Simulation summary

Compound; Symmetry; Case; Method; Volume [Å³ per atom]; experiment
Pd4CuGaAs; P4/mmm; -; r2SCAN; 15.0; -
V3S4; C2/m; no spin; r2SCAN; 15.1; V3S4 (C2/m): volume = 15.62 Å³/atom (diffraction)
lithium borocarbide; P63/mmc, no. 194; -; r2SCAN+rVV10; 7.5; -
V2CsO5; Pna21, no. 33; -; r2SCAN+U; 15.7; V2CsO5 (P21/c): volume = 16.89 Å³/atom (diffraction)
AuCoSe2Br4; P21, no. 4; -; r2SCAN+rVV10; 24.9; -
PdFeKF6; P312, no. 149; -; r2SCAN+U; 16.4; -
Mn2BaGe2; I4/mmm, no. 139; -; r2SCAN+rVV10; 21.6; -
Li2HgSn; F-43m; -; r2SCAN; 19.3; -
Ni4KTe2Se2; I4/mmm, no. 139; -; r2SCAN; 20.7; -
monoclinic bismuth manganite; C2/c, no. 15; -; r2SCAN+U; 12.5; -
HfBiKS4; Cm, no. 8; -; r2SCAN+rVV10; 28.4; -
silver cyanide; R3m, no. 160; -; r2SCAN; 18.2; -
LiCoPO4; Cmcm; -; r2SCANh; 9.7; LiCoPO4 (Pnma): volume = 10.15 Å³/atom (298 K, diffraction)
Cu3GeO5; P-1, no. 2; -; r2SCAN; 10.4; -
Na2CaBr4; Cmmm; -; PBE; 32.0; -
GaCuBr4; P-42c, no. 112; -; r2SCAN+rVV10; 27.9; -
yttrium antimonide; P63/mmc, no. 194; -; r2SCAN+rVV10; 36.5; YSb (Fm-3m): volume = 29.28 Å³/atom (diffraction)
SnMnF4; Cc, no. 9; -; r2SCAN; 14.2; -
TaKS2; P63/mmc, no. 194; -; r2SCAN; 19.8; -
Na3Zn2IrO6; C2/m; -; r2SCAN; 10.8; -
Rh3SrGe2; Imma, no. 74; -; r2SCAN; 17.5; -
Mo2C; P-3m1; -; r2SCAN; 12.5; -
Pb3TeO4I2; Amm2, no. 38; -; r2SCAN; 22.8; -
Ni2RbP2; I4/mmm, no. 139; -; r2SCAN+rVV10; 19.2; -
ZnCu3LuS4; Cc, no. 9; -; r2SCAN; 17.9; -
HgAgSbTe3; Cc, no. 9; -; PBE; 36.4; -
FeLi2F4; C2, no. 5; -; r2SCAN+U; 10.7; -
LiBr·H2O; Pmma, no. 51; -; PBE; 13.3; LiH2BrO (Cmcm): volume = 12.80 Å³/atom (diffraction)
In8NiZr2; P4/mmm, no. 123; NM calculation; r2SCAN; 21.5; -
FeRb2I4; P-1, no. 2; -; r2SCAN+U; 45.6; -
La2SiB7; Cmmm, no. 65; -; r2SCAN; 12.3; -
calcium hafnate; R3c, no. 161; -; r2SCAN; 13.0; -